Simulation summary

When FePd3 (space group I4/mmm) is calculated with DFT (r2SCAN), the heat of formation is -0.15 eV/atom. When FePd3 (Pm-3m) is measured, the formation enthalpy is -63.99 kJ/mol (high-temperature direct synthesis calorimetry).